Relaxed structures from a DFT study of Li on Ga's site in GaN (P63mc); neutral

They can include metastable forms, forms that only their symmetry keeps from distorting, and reference structures, such as a clean host or a free molecule. Many lattices were held, and may come from another functional.

A supercell with the defect (35 Ga, 1 Li and 36 N atoms, net moment 2 μB), relaxed in r2SCAN:
72
Lattice="9.567 0 0 4.7835 8.2853 0 0 0 10.3854" pbc="T T T"
Ga 3.181 1.851 0.013
Ga 6.388 1.852 0.013
Ga 4.784 4.603 0.003
Ga 7.969 4.592 0.013
Ga 11.166 4.59 0.013
Ga 6.364 7.369 0.013
Ga 9.567 7.365 0
Ga 12.768 7.368 0.013
N 3.193 1.843 1.962
N 6.375 1.843 1.962
N 9.567 1.842 2.026
N 4.784 4.604 1.958
N 7.97 4.606 1.963
N 11.165 4.606 1.962
N 6.379 7.361 1.962
N 9.567 7.365 1.955
N 12.756 7.362 1.962
Ga 1.58 0.93 2.581
Ga 4.784 0.92 2.598
Ga 7.988 0.93 2.581
Ga 3.189 3.683 2.599
Ga 6.378 3.683 2.599
Ga 9.567 3.666 2.581
Ga 4.784 6.444 2.599
Ga 7.974 6.446 2.597
Ga 11.16 6.445 2.597
N 1.6 0.918 4.557
N 4.784 0.919 4.553
N 7.968 0.918 4.557
N 3.191 3.684 4.553
N 6.376 3.684 4.553
N 9.567 3.689 4.557
N 4.784 6.443 4.553
N 7.974 6.446 4.553
N 11.16 6.446 4.553
Ga 3.191 1.842 5.187
Ga 6.377 1.843 5.188
Ga 9.567 1.842 5.177
Ga 4.784 4.604 5.194
Ga 7.971 4.605 5.188
Ga 11.163 4.604 5.188
Ga 6.378 7.364 5.188
Ga 9.567 7.365 5.195
Ga 12.756 7.364 5.187
N 3.193 1.846 7.142
N 6.374 1.846 7.142
N 9.567 1.842 7.148
N 7.967 4.605 7.142
N 11.167 4.605 7.142
N 6.377 7.36 7.142
N 12.757 7.36 7.142
N 4.784 4.604 7.151
N 9.567 7.365 7.153
Ga 1.598 0.92 7.788
Ga 4.784 0.923 7.789
Ga 7.97 0.919 7.788
Ga 3.189 3.683 7.788
Ga 6.379 3.683 7.788
Ga 9.566 3.686 7.788
Ga 4.784 6.445 7.788
Ga 7.971 6.444 7.788
Ga 11.163 6.443 7.788
N 1.7 0.86 9.706
N 4.784 0.922 9.747
N 7.868 0.861 9.706
N 3.193 3.684 9.746
N 6.375 3.685 9.746
N 9.567 3.805 9.706
N 4.783 6.441 9.746
N 7.972 6.445 9.747
N 11.162 6.444 9.747
Li 9.567 1.842 10.378

A supercell with the defect (95 Ga, 1 Li and 96 N atoms, net moment 2 μB), relaxed in r2SCAN:
192
Lattice="12.756 0 0 6.378 11.047 0 0 0 15.5782" pbc="T T T"
Ga 6.377 1.848 0.007
Li 12.815 1.808 0.023
Ga 9.567 1.854 0.017
Ga 4.786 4.601 0.003
Ga 7.97 4.605 0.005
Ga 11.151 4.598 0.017
Ga 14.364 4.594 0.014
Ga 6.382 7.365 0.003
Ga 9.561 7.364 0.007
Ga 12.756 7.363 0.003
Ga 15.955 7.36 0.009
Ga 11.159 10.129 -0.001
Ga 14.353 10.128 0.003
Ga 17.555 10.12 0.014
N 3.189 1.842 1.955
N 6.375 1.842 1.96
N 9.556 1.844 1.965
N 12.74 1.849 2.025
N 4.782 4.603 1.959
N 7.969 4.604 1.96
N 11.153 4.609 1.965
N 14.35 4.605 1.963
N 6.376 7.365 1.959
N 9.564 7.365 1.96
N 12.754 7.365 1.958
N 15.944 7.364 1.96
N 7.971 10.124 1.955
N 11.16 10.126 1.955
N 14.349 10.126 1.958
N 17.536 10.124 1.963
Ga 1.573 0.932 2.569
Ga 4.777 0.921 2.595
Ga 7.968 0.92 2.602
Ga 11.171 0.933 2.589
Ga 3.186 3.679 2.598
Ga 6.375 3.683 2.6
Ga 9.564 3.683 2.605
Ga 12.75 3.667 2.589
Ga 4.783 6.443 2.6
Ga 7.97 6.445 2.6
Ga 11.159 6.447 2.602
Ga 14.348 6.443 2.601
Ga 6.379 9.209 2.598
Ga 9.563 9.21 2.595
Ga 12.753 9.207 2.597
Ga 15.944 9.207 2.601
N 1.596 0.921 4.549
N 4.783 0.922 4.552
N 7.969 0.921 4.557
N 11.15 0.918 4.562
N 3.189 3.685 4.555
N 6.377 3.684 4.556
N 9.565 3.684 4.56
N 12.754 3.695 4.562
N 4.783 6.445 4.555
N 7.972 6.445 4.556
N 11.16 6.449 4.557
N 14.35 6.448 4.556
N 6.377 9.206 4.555
N 9.567 9.207 4.552
N 12.755 9.207 4.553
N 15.943 9.206 4.556
Ga 3.186 1.841 5.187
Ga 6.375 1.842 5.193
Ga 9.564 1.841 5.195
Ga 12.753 1.844 5.174
Ga 4.783 4.604 5.194
Ga 7.971 4.605 5.196
Ga 11.161 4.607 5.195
Ga 14.349 4.606 5.193
Ga 6.377 7.366 5.194
Ga 9.566 7.368 5.193
Ga 12.755 7.367 5.194
Ga 15.945 7.366 5.194
Ga 7.972 10.13 5.187
Ga 11.16 10.128 5.191
Ga 14.349 10.127 5.194
Ga 17.537 10.128 5.193
N 3.188 1.841 7.146
N 12.754 1.841 7.141
N 4.783 4.603 7.15
N 6.377 7.363 7.15
N 7.972 10.126 7.146
N 11.161 10.126 7.148
N 6.377 1.841 7.15
N 9.564 1.841 7.153
N 7.97 4.603 7.152
N 11.159 4.604 7.153
N 14.35 4.604 7.151
N 9.566 7.364 7.15
N 12.755 7.365 7.151
N 15.944 7.364 7.151
N 14.349 10.126 7.151
N 17.537 10.125 7.151
Ga 1.592 0.921 7.782
Ga 4.782 0.92 7.787
Ga 7.97 0.92 7.79
Ga 11.162 0.921 7.783
Ga 3.189 3.682 7.785
Ga 6.376 3.682 7.79
Ga 9.565 3.683 7.788
Ga 12.755 3.68 7.783
Ga 4.783 6.444 7.79
Ga 7.971 6.444 7.79
Ga 11.16 6.445 7.79
Ga 14.349 6.444 7.789
Ga 6.378 9.205 7.785
Ga 9.566 9.206 7.787
Ga 12.755 9.206 7.791
Ga 15.944 9.205 7.789
N 1.598 0.92 9.739
N 4.787 0.92 9.743
N 7.974 0.92 9.747
N 11.164 0.921 9.742
N 3.192 3.683 9.74
N 6.38 3.682 9.746
N 9.567 3.683 9.744
N 12.758 3.681 9.742
N 4.785 6.444 9.746
N 7.974 6.444 9.746
N 11.163 6.444 9.747
N 14.352 6.445 9.747
N 6.38 9.204 9.74
N 9.57 9.205 9.743
N 12.758 9.206 9.748
N 15.946 9.206 9.747
Ga 3.192 1.842 10.38
Ga 6.379 1.841 10.386
Ga 9.57 1.842 10.38
Ga 12.761 1.839 10.38
Ga 4.785 4.603 10.385
Ga 7.974 4.603 10.386
Ga 11.163 4.602 10.38
Ga 14.354 4.601 10.379
Ga 6.38 7.365 10.385
Ga 9.568 7.365 10.386
Ga 12.757 7.364 10.387
Ga 15.947 7.364 10.386
Ga 7.974 10.125 10.38
Ga 11.162 10.127 10.386
Ga 14.352 10.127 10.387
Ga 17.544 10.126 10.379
N 3.196 1.844 12.329
N 6.381 1.84 12.342
N 9.568 1.843 12.336
N 12.762 1.836 12.338
N 4.785 4.602 12.342
N 7.973 4.602 12.343
N 11.16 4.6 12.336
N 14.355 4.601 12.335
N 6.378 7.362 12.342
N 9.569 7.361 12.342
N 12.757 7.362 12.345
N 15.946 7.363 12.344
N 7.973 10.118 12.329
N 11.162 10.125 12.342
N 14.352 10.126 12.345
N 17.543 10.122 12.335
Ga 1.608 0.912 13
Ga 4.782 0.921 12.983
Ga 7.977 0.921 12.982
Ga 11.17 0.921 12.977
Ga 3.191 3.678 12.981
Ga 6.378 3.681 12.983
Ga 9.568 3.681 12.983
Ga 12.759 3.674 12.977
Ga 4.785 6.442 12.983
Ga 7.973 6.443 12.983
Ga 11.162 6.439 12.982
Ga 14.351 6.439 12.981
Ga 6.382 9.205 12.981
Ga 9.565 9.205 12.983
Ga 12.756 9.205 12.982
Ga 15.949 9.207 12.981
N 1.669 0.879 14.9
N 4.798 0.922 14.938
N 7.968 0.922 14.94
N 11.048 0.858 14.896
N 3.196 3.684 14.937
N 6.38 3.684 14.939
N 9.562 3.686 14.94
N 12.754 3.813 14.896
N 4.788 6.443 14.94
N 7.973 6.443 14.939
N 11.159 6.449 14.94
N 14.356 6.45 14.939
N 6.381 9.2 14.937
N 9.574 9.194 14.938
N 12.759 9.205 14.939
N 15.943 9.2 14.939
Ga 3.172 1.835 15.574
Ga 7.97 10.146 15.574

A supercell with the defect (35 Ga, 1 Li and 36 N atoms, net moment 2 μB), relaxed in HSE06 with r2SCAN's correction to the forces for the k-mesh:
72
Lattice="9.5511 0 0 4.7755 8.2715 0 0 0 10.3603" pbc="T T T"
Ga 6.391 1.822 0.001
Ga 3.223 1.87 0.04
Ga 4.778 4.596 0.005
Ga 7.917 4.596 0.027
Ga 11.188 4.606 0.036
Ga 6.349 7.311 0.033
Ga 9.554 7.352 0.004
Ga 12.74 7.385 0.004
Li 9.424 1.814 0.088
N 3.188 1.836 1.97
N 6.365 1.831 1.954
N 9.562 1.832 2.006
N 4.775 4.591 1.954
N 7.956 4.589 1.96
N 11.147 4.593 1.966
N 6.366 7.345 1.964
N 9.548 7.347 1.952
N 12.731 7.347 1.955
Ga 1.568 0.932 2.59
Ga 4.783 0.913 2.595
Ga 7.987 0.93 2.577
Ga 9.554 3.643 2.582
Ga 3.186 3.674 2.603
Ga 6.364 3.664 2.592
Ga 4.766 6.431 2.595
Ga 7.961 6.429 2.596
Ga 11.143 6.437 2.593
N 4.78 0.918 4.545
N 7.955 0.918 4.549
N 3.19 3.679 4.547
N 6.366 3.677 4.541
N 4.777 6.433 4.545
N 7.963 6.436 4.544
N 11.145 6.439 4.543
N 1.603 0.917 4.56
N 9.554 3.688 4.552
Ga 3.191 1.839 5.172
Ga 6.371 1.837 5.178
Ga 9.548 1.84 5.155
Ga 4.78 4.598 5.183
Ga 7.956 4.598 5.167
Ga 11.148 4.602 5.17
Ga 6.369 7.352 5.171
Ga 9.554 7.354 5.182
Ga 12.736 7.359 5.18
N 3.184 1.841 7.127
N 6.357 1.84 7.126
N 9.542 1.841 7.133
N 4.772 4.594 7.138
N 7.943 4.599 7.12
N 11.15 4.599 7.121
N 6.36 7.345 7.129
N 9.546 7.35 7.137
N 12.733 7.347 7.128
Ga 1.582 0.923 7.708
Ga 9.547 3.685 7.709
Ga 4.774 0.919 7.769
Ga 7.944 0.914 7.79
Ga 3.181 3.676 7.764
Ga 6.362 3.67 7.767
Ga 4.766 6.432 7.77
Ga 7.953 6.432 7.763
Ga 11.144 6.434 7.768
N 9.559 3.873 9.644
N 1.773 0.823 9.653
N 4.764 0.916 9.724
N 7.898 0.885 9.689
N 3.19 3.678 9.724
N 6.362 3.672 9.723
N 4.77 6.431 9.725
N 7.959 6.432 9.723
N 11.137 6.424 9.723

A supercell with the defect (35 Ga, 1 Li and 36 N atoms, net moment 2 μB), relaxed in HSE06 with r2SCAN's correction to the forces for the k-mesh:
72
Lattice="9.5511 0 0 4.7755 8.2715 0 0 0 10.3603" pbc="T T T"
Ga 6.374 1.848 0.011
Ga 3.217 1.874 0.037
Ga 4.78 4.596 0.006
Ga 7.957 4.59 0.011
Ga 11.153 4.581 0.022
Ga 6.356 7.311 0.037
Ga 9.552 7.356 0.004
Ga 12.755 7.356 0.022
Li 9.462 1.893 0.083
N 3.187 1.837 1.967
N 6.367 1.834 1.956
N 9.561 1.829 2.006
N 4.775 4.592 1.954
N 7.959 4.592 1.956
N 11.145 4.594 1.961
N 6.367 7.344 1.967
N 9.55 7.349 1.952
N 12.734 7.345 1.961
Ga 1.566 0.93 2.59
Ga 4.781 0.914 2.595
Ga 7.988 0.931 2.579
Ga 9.552 3.641 2.579
Ga 3.183 3.677 2.599
Ga 6.369 3.672 2.591
Ga 4.772 6.428 2.599
Ga 7.963 6.426 2.595
Ga 11.141 6.431 2.593
N 4.779 0.919 4.544
N 3.189 3.68 4.546
N 6.368 3.68 4.54
N 4.778 6.433 4.546
N 7.964 6.436 4.544
N 11.144 6.437 4.542
N 1.603 0.917 4.561
N 7.954 0.917 4.55
N 9.554 3.688 4.55
Ga 3.189 1.841 5.172
Ga 6.369 1.841 5.173
Ga 9.549 1.843 5.156
Ga 4.779 4.597 5.183
Ga 7.96 4.598 5.173
Ga 11.144 4.599 5.174
Ga 6.371 7.352 5.172
Ga 9.554 7.354 5.181
Ga 12.735 7.355 5.174
N 3.183 1.842 7.128
N 6.354 1.843 7.122
N 9.539 1.841 7.134
N 4.771 4.594 7.137
N 7.945 4.599 7.122
N 11.146 4.597 7.125
N 6.36 7.346 7.128
N 12.732 7.343 7.125
N 9.546 7.351 7.137
Ga 1.58 0.923 7.71
Ga 4.772 0.92 7.766
Ga 7.942 0.914 7.755
Ga 3.179 3.678 7.766
Ga 6.364 3.675 7.766
Ga 9.544 3.688 7.755
Ga 4.769 6.432 7.766
Ga 7.953 6.431 7.766
Ga 11.141 6.431 7.765
N 1.77 0.82 9.654
N 4.771 0.921 9.724
N 7.854 0.856 9.669
N 3.189 3.683 9.724
N 6.368 3.68 9.723
N 9.556 3.805 9.669
N 4.776 6.431 9.724
N 7.959 6.442 9.724
N 11.143 6.437 9.722

A supercell with the defect (35 Ga, 1 Li and 36 N atoms, net moment 2 μB), relaxed in PBEsol with r2SCAN's correction to the forces for the k-mesh:
72
Lattice="9.5416 0 0 4.7708 8.2633 0 0 0 10.3637" pbc="T T T"
Ga 3.17 1.844 0.008
Ga 6.38 1.845 0.008
Ga 4.774 4.594 0.003
Ga 7.962 4.577 0.007
Ga 11.128 4.576 0.006
Ga 6.352 7.361 0.009
Ga 12.736 7.359 0.009
N 3.181 1.834 1.957
N 6.354 1.834 1.957
N 9.538 1.83 2.04
N 4.767 4.588 1.953
N 7.945 4.59 1.957
N 11.131 4.59 1.956
N 6.359 7.337 1.957
N 9.538 7.343 1.95
N 12.718 7.337 1.957
Ga 1.577 0.92 2.575
Ga 4.768 0.914 2.592
Ga 7.958 0.92 2.576
Ga 3.176 3.67 2.592
Ga 6.358 3.67 2.592
Ga 9.538 3.656 2.574
Ga 4.768 6.424 2.593
Ga 7.95 6.424 2.591
Ga 11.127 6.424 2.591
N 1.598 0.918 4.548
N 4.774 0.919 4.544
N 7.949 0.917 4.548
N 3.185 3.676 4.542
N 6.362 3.676 4.543
N 9.545 3.68 4.547
N 4.774 6.427 4.543
N 7.956 6.43 4.543
N 11.133 6.43 4.543
Ga 3.185 1.84 5.179
Ga 6.363 1.84 5.18
Ga 9.544 1.839 5.171
Ga 4.774 4.593 5.184
Ga 7.953 4.594 5.179
Ga 11.136 4.594 5.179
Ga 6.364 7.346 5.179
Ga 9.544 7.348 5.186
Ga 12.724 7.345 5.179
N 3.18 1.837 7.128
N 6.355 1.837 7.129
N 9.538 1.835 7.131
N 4.768 4.588 7.135
N 7.943 4.59 7.127
N 11.134 4.59 7.127
N 6.357 7.339 7.128
N 9.539 7.343 7.138
N 12.72 7.339 7.128
Ga 1.588 0.916 7.787
Ga 4.768 0.917 7.778
Ga 7.949 0.915 7.787
Ga 3.176 3.67 7.774
Ga 6.359 3.67 7.774
Ga 9.538 3.674 7.79
Ga 4.768 6.426 7.774
Ga 7.947 6.424 7.777
Ga 11.13 6.423 7.778
N 1.685 0.87 9.695
N 4.774 0.925 9.728
N 7.861 0.868 9.695
N 3.187 3.678 9.726
N 6.361 3.678 9.726
N 9.545 3.775 9.694
N 4.774 6.427 9.726
N 7.952 6.43 9.728
N 11.137 6.429 9.728
Li 9.546 1.847 10.342
Ga 9.546 7.349 10.362
